DFT results

1. Pt₂Ta (No. 71), [100]–[010] shear strain: +2.4%: PBEsol lowest zone-center optical phonon frequency (negative if imaginary) 107.0 1/cm
2. ordered Si₀.₅Ge₀.₁Sn₀.₄ (No. 119): PET-OMat-S (machine-learned potential) incompressibility 55 GPa
3. Sn₈Eu₃Ca (No. 164): PET-OMat-S (machine-learned potential) volume per atom 31.1 Å3/atom
4. ordered Sn₀.₅Ge₂.₅Pb₂ (No. 160): LDA volume per atom 28.9 Å3/atom
5. Na2BeGeSe3S (P1), +0.75% biaxial strain in the (001) plane: PET-OMat-S (machine-learned potential) volume per atom 24.3 Å3/atom
6. AlSiTe (No. 166): rev-vdW-DF2 volume per atom 27.3 Å3/atom
7. MoZr₄HfN₆ (No. 156): HSE06 (remark: doubtful: it includes the strain energy of another functional's geometry) enthalpy of formation -1.46 eV per atom
8. zinc-blende magnesium selenide (No. 216), biaxially strained by -1.6% in the (001) plane: PET-OMat-S+D3(BJ) (machine-learned potential) volume per atom 25.6 Å3/atom
9. NaBrF₂ (No. 194), P = 12 GPa: PET-OMAD-S (machine-learned potential) volume per atom 14.1 Å3/atom
10. CdRbSbBr₃Cl₃ (No. 1), -0.8% strain applied along the [100] axis: PBEsol volume per atom 34.5 Å3/atom
11. Cu₂NbZrSi₄ (No. 99): PBEsol N(E) within ~0.2 eV of EF 0.202 states/eV per atom, GH 108.4 GPa, isotropic Young's modulus in the Voigt–Reuss–Hill (VRH) scheme 265.2 GPa, elastic stiffness coefficient c11 281.6 GPa, elastic stiffness coefficient c12 114.6 GPa, elastic stiffness coefficient c13 103.4 GPa
12. HfCuLiBr₆ (No. 146), [1-100]–[0001] shear strain: +2.25%: r2SCAN+D3(BJ) lowest zone-center optical phonon frequency (negative if imaginary) 49.17 1/cm
13. clausthalite (lead monoselenide), biaxially strained by +2.4% in the (110) plane: GFN1-xTB (tight binding) volume per atom 26.7 Å3/atom; vs experiment: unstrained PbSe (Fm-3m): volume 28.71 Å³/atom (diffraction)
14. CaYAuTe3 (Cmcm): r2SCAN conduction-band effective mass 0.54 m_0
15. Ti4Al (I4/m), on the lattice of Zr4Al: optB88-vdW N(E) within ~0.2 eV of EF 1.480 states/eV per atom, spin polarization near EF 11.16 %, largest local magnetic moment (spin contribution) 0.157 μB
16. magnetite (triiron tetraoxide) (No. 227), P = 20 GPa: HSE06 (remark: doubtful: the run may have ended in a false, metastable or unconverged electronic or spin state) net spin moment 2.00 Bohr magnetons per atom; vs experiment: Fe3O4 (inverse spinel, Fd-3m) at ambient pressure: saturation moment per atom 0.583 μB
17. Nb₂SrCa₂BaO₉ (No. 164): EV93 computed energy gap 3.39 eV
18. alpha-Bi2SeO5 (Aem2): r2SCAN+rVV10 enthalpy of formation -1.26 eV per atom; vs experiment: formation enthalpy -902.5 kJ/mol (298.15 K, determinations scatter widely, none recommended, solution calorimetry)
19. orthorhombic silver aluminium oxide, biaxially strained by -3.6% in the (001) plane: LDA computed energy gap 0.88 eV; vs experiment: unstrained AgAlO2 (Pna21): band gap 2.83 eV
20. MoMgN₂ (No. 194), biaxially strained by +1.5% in the (10-10) plane: HSE06 volume per atom 9.7 Å3/atom; vs experiment: unstrained MoMgN2 (P63/mmc): volume 9.68 Å³/atom (298 K, diffraction)
21. ordered SnS₀.₂Te₀.₈ (No. 12), fixed Pb₅STe₄ cell: HSE06 computed energy gap 0.35 eV
22. Pb₅GeSe₆ (No. 12): AM05 (remark: doubtful: it includes the strain energy of another functional's geometry) enthalpy of formation -0.46 eV per atom
23. BeSnSeTe (No. 186): PBEsol (remark: doubtful: the gap is so narrow that the bands may be inverted) conduction-band effective mass 0.43 m_0
24. tungsten diphosphide (No. 12): LDA (remark: doubtful: it includes the strain energy of another functional's geometry) enthalpy of formation -0.49 eV per atom
25. SnCuZr (No. 186): r2SCAN unit-cell parameter a 4.454 Å, length of lattice vector c 6.557 Å, ρ 8.062 g/cm^3, mean nearest-neighbour distance 2.691 Å
26. HfTa2Nb2 (C2/m): PET-OMAD-S (machine-learned potential) enthalpy of formation 0.05 eV per atom
27. 2H-molybdenum(IV) telluride (No. 194), +1% strain applied along the [0001] axis: r2SCAN+rVV10+SOC volume per atom 25.9 Å3/atom; vs experiment: unstrained MoTe2 (P63/mmc): volume 24.96 Å³/atom (diffraction)
28. BiMg₄SbAs₂O₁₂ (No. 38): PBEsol conduction-band effective mass 0.78 m_0
29. Ga₂Ru₃W (No. 123): SCAN+rVV10 computed energy gap 0.00 eV
30. V₂Ta₄C₃ (No. 156): WC N(E) within ~0.2 eV of EF 0.341 states/eV per atom
31. sodium metagallate (No. 166), biaxially strained by +1% in the (0001) plane: HSE06 computed Eg^dir 5.107 eV, total energy per atom referenced to zero strain 2.400 meV atom⁻¹, mean in-plane stress σ∥ (positive = tensile) 3.692 GPa
32. NbAlPb₂O₆ (No. 225): SOGGA elastic stiffness coefficient c44 108.1 GPa, Poisson's ratio (Voigt–Reuss–Hill average) 0.280, polycrystalline P-wave velocity 6.004 km/s, polycrystalline transverse sound velocity 3.321 km/s, elastic Debye temperature θD 482.6 K